Calculated properties

When LaNaSeTe (space group R-3m, No. 166) is calculated with SevenNet-l3i5 (machine-learned potential), the volume is 33 Å³/atom.
When NbO (space group Pm-3m, No. 221) is calculated with rMS-RPBEl, the volume is 13 Å³/atom. Experimentally, it has a volume of 12.44 Å³/atom (diffraction).
We ran PET-OMat-S (machine-learned potential) on AuInSn (space group Ima2) and found that its volume is 24 Å³/atom.
When YGaCO (space group R-3m, No. 166) is calculated with MACE-MPA-0 (machine-learned potential), the volume is 14 Å³/atom.
We ran DFT (r2SCAN) on CdInPS (space group R3m) (+2.4% uniaxial strain along [0001]) and found that its volume is 26 Å³/atom.
We ran r²SCAN+D3(BJ) on HfMo3N4 (space group I4/mmm, No. 139) and found that its volume is 10 Å³/atom.
We ran HSE06+D3(BJ) on Sn2TiSe4Te2 (space group C2/m, No. 12) (P = 6 GPa) and found that its volume is 23 Å³/atom.
When In5GaP5As (space group P3m1, No. 156) is calculated with DFT (r2SCAN), the volume is 25 Å³/atom.
When KCaBr3 (space group Cmcm, No. 63) is calculated with DFT (r2SCAN), the volume is 32 Å³/atom.
We ran mBEEF on D019 YMg3 (space group P63/mmc) and found that its volume is 25 Å³/atom.
We ran DFT-PBEsol on BaZnOS (space group P3m1, No. 156) and found that its volume is 21 Å³/atom. As measured, BaZnOS (Cmcm) has a volume of 19.47 Å³/atom (240 K, diffraction).
When TeO2 (space group P4_2/mbc, No. 135) is calculated with MACE-MPA-0+D3(BJ) (machine-learned potential), the volume is 17 Å³/atom. As measured, TeO2 (P41212) has a volume of 14.70 Å³/atom (diffraction).
When Ni2Ir (space group P-6m2, No. 187) is calculated with hybrid DFT (HSE06) (remark: doubtful), the volume is 13 Å³/atom.
When Zr2TiNi (space group P4/mmm) is calculated with DFT (LDA), the volume is 17 Å³/atom.
When BiTlSe3 (space group R3m, No. 160) is calculated with r²SCAN+rVV10, the volume is 28 Å³/atom.
We ran PET-OMAD-S (machine-learned potential) on Ba2CaSeO6 (space group Fm-3m, No. 225) and found that its volume is 14 Å³/atom.